Task: estimate the r²SCAN result for SnMnAc2S6 [P2_1/c].
Answer: Mn spin moment magnitude (with SOC) 4.21 Bohr magnetons

Task: estimate the r²SCAN result for SnPt2Sc [Cmcm].
Answer: unscreened plasma energy of the conduction electrons 3.97 eV, minimum principal-axis bare plasma energy ħω_p,min 3.01 eV, position of the lowest plasmon resonance 11.79 eV, percentage of solar radiation absorbed by an opaque slab 45 %, T_vis of a 10 nm film 27 % and spectral extent of optical hyperbolicity 0.00 eV

Task: estimate the r²SCAN result for GaInPdBa [R3m].
Answer: incompressibility 51 GPa

Q: What does r²SCAN+rVV10 give for CoPr6Br10 [P-1]?
A: The elastic tensor component C24 is -3.1 GPa, the elastic tensor component C25 is -1.3 GPa, the elastic tensor component C26 is -8.6 GPa, the elastic tensor component C34 is -5.2 GPa, the elastic tensor component C35 is -6.2 GPa and the elastic tensor component C36 is 5.2 GPa.

Task: estimate the r²SCAN+rVV10 result for La5AsSe4 [I4/mmm].
Answer: imaginary part of the interband dielectric function at 0.5 eV 13, imaginary part of the interband dielectric function at 0.75 eV 3.7, imaginary part of the interband dielectric function at 1 eV 2.1, imaginary part of the interband dielectric function at 1.25 eV 1.4, imaginary part of the interband dielectric function at 1.5 eV 1.5 and imaginary part of the interband dielectric function at 2 eV 2.6

Task: estimate the r²SCAN+U result for URa2O4 [Pbam].
Answer: E_hull 6 meV/atom and mass per unit volume 9.02 g cm⁻³

Q: What does r²SCAN+rVV10 give for C3H8N10O [P-1]?
A: The mean atomic volume is 8.7 Å³ per atom.
As measured, it has a volume of 9.26 Å³/atom (298 K, diffraction).

Q: What does HSE06 give for Cs2KBO3 [C2]?
A: The calculated smallest valence-to-conduction band separation at the same k-point is 4.03 eV and the calculated fundamental gap including spin–orbit effects is 4.03 eV.

Q: What does r²SCAN+rVV10 give for Pu2YRb3S6 [C2/m]?
A: The 4p-projected electron count per Rb site in the occupied bands is 6.0, the occupied Rb 4p band centre relative to the VBM is -11.46 eV, the 4d-projected electron count per Y site in the occupied bands is 1.7, the 6d-projected electron count per Pu site in the occupied bands is 2.0, the 5f-projected electron count per Pu site in the occupied bands is 5.3 and the occupied Pu 5f band centre relative to the VBM is -0.60 eV.

Task: estimate the r²SCAN+rVV10 result for BaLaIr [R-3m].
Answer: mean interband ε″ (800–2500 nm) 22

Q: What does r²SCAN+rVV10 give for hatchite (PbAgTlAs2S5)?
A: The occupied S 3p band centre relative to the VBM is -2.53 eV.

Task: estimate the r²SCAN result for ZrScB4 [P6/mmm].
Answer: average volume of scandium atoms by Bader partitioning 9.4 Å³, average volume of zirconium atoms by Bader partitioning 11.8 Å³ and average volume of boron atoms by Bader partitioning 9.9 Å³

Task: estimate the r²SCAN + spin-orbit coupling result for Bi2YK3Te6 [C2/m].
Answer: magnitude of the valence-band spin splitting 0.00 meV, spin-splitting coefficient α_VB 0.00 eV Å, energy separation of the spin-split conduction bands 0.00 meV and spin-splitting coefficient α_CB 0.00 eV Å

Q: What does r²SCAN give for AuAlS2 [C2]?
A: The formation energy from the elements is -0.78 eV per atom.

Q: What does r²SCAN+rVV10 give for PaNCl [Pmmn]?
A: The E_hull is 146 meV/atom, the cohesive energy per atom is 6.38 eV per atom, the mass per unit volume is 6.88 g cm⁻³ and the ΔE_f with SOC is -2.065 eV per atom.

Task: estimate the r²SCAN result for In2Pt4Pd3 [C2/m].
Answer: worst-axis resistivity scaling figure of merit ρ_0 × λ 14.1 ×10⁻¹⁶ Ω m²